First-principles data

MgSiB$_{4}$ (Cmmm, no. 65) | r2SCAN meta-GGA | density of states within about 0.4 eV of the Fermi energy 0.140 states/eV per atom | E − E(P6/mmm ordering) -11.19 meV/atom
Fe4Co3Pt2 (Imm2) | DFT (PBEsol) | density of states within about 0.2 eV of the Fermi energy 0.845 states/eV per atom | spin polarization near the Fermi level -53.23 % | maximum atom-resolved spin moment 2.801 μ_B
Pu$_{2}$O$_{2}$Te (P-3m1, no. 164) | PBEsol+U+SOC (remark: doubtful) | density of states within about 0.2 eV of the Fermi energy 0.061 states/eV per atom
ordered Mg$_{0.5}$Zn$_{0.5}$Se (Pmn2$_{1}$, no. 31) | PET-MAD-S 1.6 (machine-learned potential) | mean atomic volume 25 Å³/atom
LiHfCoGe (F-43m) | TASK | m$_{h}$* (harmonic average over directions) 1.100 m_e
CoPtAl2 (P21) | BEEF-vdW | density of states within about 0.4 eV of the Fermi energy 0.556 states/eV per atom | spin polarization near the Fermi level -30.58 % | maximum atom-resolved spin moment 0.755 μ_B
HfTe$_{2}$I$_{2}$ (P-1, no. 2) | rev-vdW-DF2 (remark: doubtful) | conduction-band effective mass 0.75 m_e
In$_{6}$GaBi (P4/mmm, no. 123), -3% biaxial strain in the (100) plane | r2SCAN meta-GGA (remark: doubtful) | energy difference ΔE with respect to the unstrained lattice 1.557 meV/atom
full-Heusler MnCo$_{2}$Al, -1.5% biaxial strain in the (001) plane | PBEsol+SOC | magnetic moment 1.0 Bohr magnetons per atom; vs experiment: unstrained MnCo2Al (Fm-3m): saturation moment per atom 1 μB
Ag$_{6}$SbNbS$_{8}$ (P-4m2, no. 115) | DFT-LDA (remark: doubtful: it includes the strain energy of another functional's geometry) | heat of formation -0.2 eV atom⁻¹
Ni$_{3}$Te$_{4}$ (R-3m, no. 166), at 20 GPa | SCAN | density of states within about 0.2 eV of the Fermi energy 0.585 states/eV per atom
TeSe$_{3}$O$_{8}$ (C2, no. 5) | HSE06+BSE | E$_{b}$^exc of the direct-exciton ground state 0.651 eV | lowest bright exciton energy 3.412 eV | refractive index at 589 nm including excitonic effects 2.527
RuIrNi2Al4 (Pmm2), +1.5% biaxial strain in the (001) plane | r2SCAN meta-GGA | calculated band gap 0.0 eV
Mg2Be2ZnTe5 (R3m), at 0.5 GPa | DFT (PBEsol) | density of states within about 0.2 eV of the Fermi energy 0.251 states/eV per atom
FeRhPt4 (Amm2) | PET-OMat-S (machine-learned potential) | heat of formation -0.1 eV atom⁻¹
NaBaCdSb (P4/nmm, no. 129) | DFT (PBEsol) | softest optical mode frequency at q = 0 (negative if unstable) 24.10 1/cm
SC16 GaAs (Pa-3, no. 205) | GAM | mean atomic volume 23 Å³/atom; vs experiment: GaAs (F-43m): volume 22.59 Å³/atom (diffraction)
TaVN$_{2}$ (P-3m1, no. 164) | r2SCAN meta-GGA | density of states within about 0.4 eV of the Fermi energy 0.442 states/eV per atom
Ti3VC2P2 (P-3m1), +3.6% uniaxial strain along [0001], other dimensions held | HSE06 hybrid DFT | density of states within about 0.4 eV of the Fermi energy 0.353 states/eV per atom | energy difference ΔE with respect to the unstrained lattice 19.26 meV/atom | uniaxial stress (tension positive) 13.67 GPa
La6GdSe8 (Fm-3m), (001) in-plane biaxial strain of -3.6%, no out-of-plane cell relaxation | PET-OMat-S (machine-learned potential) | energy difference ΔE with respect to the unstrained lattice 42.69 meV/atom | average of the two in-plane principal stresses (tension taken as positive) -7.056 GPa
Mn$_{4}$Al (I4/m, no. 87) | PET-OMat-S (machine-learned potential) | compression modulus 190 GPa
HfCu6Sb (P4/mmm) | DFT (PBEsol) | mean atomic volume 14 Å³/atom
BeCdHgTe$_{3}$ (P3m1, no. 156) | DFT (PBEsol) | m$_{h}$* (harmonic average over directions) 0.125 m_e | Voigt–Reuss–Hill shear modulus 17.23 GPa | E$_{Hill}$ 45.88 GPa | elastic modulus C$_{11}$ 66.66 GPa | elastic modulus C$_{12}$ 31.86 GPa
Cd2SnS2Te (P-3m1) | PET-OMAD-S (machine-learned potential) | elastic modulus C$_{44}$ 29.67 GPa | polycrystalline Poisson's ratio ν (Hill average) 0.327 | longitudinal sound speed in the polycrystalline material 3.880 km/s | transverse wave speed c$_{T}$ in a polycrystalline solid 1.966 km/s | Debye temperature from elastic constants 229.6 K
Ga6C3N2 (R-3m) | r2SCAN meta-GGA | compression modulus 157 GPa
D022 NbAl3 (I4/mmm), +2% biaxial strain in the (110) plane, other dimensions held | DFT-LDA | density of states within about 0.2 eV of the Fermi energy 0.168 states/eV per atom | mean Fermi velocity ⟨v$_{F}$⟩ 2.883 10⁵ m/s | energy difference ΔE with respect to the unstrained lattice 13.04 meV/atom | average of the two in-plane principal stresses (tension taken as positive) 6.600 GPa
FeMoO4 (iron(II) molybdate) (Cmcm) | PET-OMat-S (machine-learned potential) | compression modulus 52 GPa
BaPbO2 (P4/mmm) | OFR2 | mean atomic volume 19 Å³/atom
RhNiPt2Al4 (Imm2) | r2SCAN meta-GGA | heat of formation -0.9 eV atom⁻¹
ordered K$_{0.5}$Rb$_{0.5}$UO$_{3}$ (Fm-3m, no. 225), +3% uniaxial strain along [111], other dimensions held | HSE06 hybrid DFT (remark: doubtful: the result may have an error that comes from the set-up or the analysis) | median optical transition energy 10.16 eV
Ta$_{2}$Nb$_{7}$ (C2/m, no. 12), at 4 GPa | HSE12s | calculated band gap 0.0 eV
CmS$_{2}$ (P2$_{1}$/m, no. 11) | MS1 | heat of formation -1.6 eV atom⁻¹